{"formula": "ZrS3", "sg": "P21/m", "xc": "vdW-DF3-opt2", "ΔHf [eV/atom]": -1.3, "measured": "formation enthalpy = -619.8 kJ/mol (powder, assessed value from Chemical Thermodynamics of Zirconium)"}
{"formula": "Cu₆Cd₆Al₆GeS₁₇", "sg": "#8", "xc": "r2SCANh", "ΔHf [eV/atom]": -0.8}
{"formula": "Cd₂₃PtSe₂₄", "sg": "#2", "xc": "HSE", "net magnetic moment μ [μ_B/atom]": 0.0}
{"formula": "Sm2Ge2O7", "sg": "Fd-3m", "xc": "HSE", "remark": "4f levels left out", "computed E_gap [eV]": 4.7}
{"formula": "scandium carbodiimide", "sg": "#167", "xc": "r²SCAN", "volumetric mass density [g/cc]": 2.35, "energy above the convex hull of competing phases [meV per atom]": -66, "cohesive energy [eV/atom]": 6.29}
{"formula": "Mg₂UN₃", "sg": "#12", "xc": "r²SCAN", "elastic shear modulus [GPa]": 70, "Young's modulus E [GPa]": 181}
{"formula": "W2MoAu2Si5", "sg": "Pmmn", "xc": "r²SCAN", "ΔHf [eV/atom]": -0.3}
{"formula": "La2Ni2Ir", "sg": "C2/m", "xc": "r²SCAN", "V/N [Å³ per atom]": 21}
{"formula": "CaTi₂Ta₄N₁₀", "sg": "#8", "case": "compare: mixture", "xc": "LDA against the same mixture relaxed again", "LDA energy relative to the mixture of competing phases [meV per atom]": 50}
{"formula": "Zn₁₉SnTe₂₀", "sg": "#82", "xc": "r2SCAN+rVV10", "ΔHf [eV/atom]": -0.5}
{"formula": "SrIr₂BeB", "sg": "#43", "xc": "r²SCAN", "compression modulus [GPa]": 144}
{"formula": "Ag₅MgBeAl₅Te₁₂", "sg": "#5", "xc": "HSEsol", "volumetric mass density [g/cc]": 5.29, "energy above the convex hull of competing phases [meV per atom]": 23}
{"formula": "In4Se3S3", "sg": "I41md", "xc": "r²SCAN", "net magnetic moment μ [μ_B/atom]": 0.0}
{"formula": "Yb₂CrO₆", "sg": "#15", "xc": "GGA-PBEsol", "Hubbard-I promotion energy of an f electron into empty conduction states [eV]": 7.1}
{"formula": "Lu₂YC", "sg": "#71", "xc": "r2SCAN+D4", "compression modulus [GPa]": 64}
{"formula": "YHg2", "sg": "P6/mmm", "xc": "r²SCAN", "computed E_gap [eV]": 0.0}
{"formula": "CaYPd₆B", "sg": "#216", "xc": "r²SCAN", "ΔHf [eV/atom]": -0.8}
{"formula": "MoTeO₆", "sg": "#14", "case": "element: O", "xc": "r2SCAN+U", "formation energy of a surface O vacancy [eV]": -0.86}
{"formula": "PbVO₃Cl", "sg": "#62", "case": "(100) surface", "xc": "r2SCAN+rVV10", "E_surf [J/m^2]": 0.3}
{"formula": "IrSb₂", "sg": "#205", "xc": "r2SCAN+rVV10", "V/N [Å³ per atom]": 22}
{"formula": "Cd₃ZnTe₄", "sg": "#121", "xc": "r2SCAN+rVV10", "ΔHf [eV/atom]": -0.5}
{"formula": "Y3GaTe2", "sg": "C2/m", "xc": "GGA-PBEsol", "ΔHf [eV/atom]": -1.2}
{"formula": "MnSn₂O₅", "sg": "#63", "xc": "HSE", "computed direct gap Eg^dir [eV]": 1.56, "volumetric mass density [g/cc]": 5.77, "energy above the convex hull of competing phases [meV per atom]": 48}
{"formula": "corundum-type cobalt(III) oxide", "case": "(0001) surface, on: cation", "xc": "r2SCAN+U", "energy of adsorption of NH₃ at a metal or metalloid ion site [eV]": -0.95}